DFT results

Compound; Space group; Method; Remark; Formation energy [eV per atom]; lab value
Ba8AuIn2; C2/m; r2SCAN meta-GGA; -; -0.39; -
HfTiSi2O8; Imm2; SevenNet-0 (machine-learned potential); -; -2.86; -
W2TiVO8; Imm2; AM05; doubtful: it includes the strain energy of another functional's geometry; -2.34; -
CaMgAg2Au3; C2; r2SCAN meta-GGA; -; -0.48; -
Be2Ge2PSb3; C2; DFT (PBEsol); -; 0.01; -
Hf5CoZn4; P4/mmm; r2SCAN meta-GGA; -; -0.23; -
WCoGe2Si2; P4/mmm; GAM; -; -0.45; -
HfTa2Ge2; P4/mbm; DFT (PBEsol); -; -0.49; -
CaMg6Y2; P6/mmm; TM; doubtful: it includes the strain energy of another functional's geometry; -0.06; -
SrSiO3; P-1; r2SCAN+rVV10; -; -3.30; SrSiO3 (C2/c): formation enthalpy = -3.386 eV/atom (298 K, Kubaschewski's thermochemical tables)
PtCoCu2Al4; I4/mmm; rVV10; -; -0.45; -
IrNi5; Amm2; MS-PBEl; doubtful: it includes the strain energy of another functional's geometry; 0.06; -
Ba6IrPtAu2; R3; r2SCAN+rVV10+SOC; -; -0.46; -
PtPdSe4; C2/m; rev-vdW-DF2; -; -0.29; -
MnSnS4; P2/m; DFT-LDA; doubtful: it includes the strain energy of another functional's geometry; -0.47; -
SrAlSi2; P-3m1; r2SCAN meta-GGA; -; -0.37; -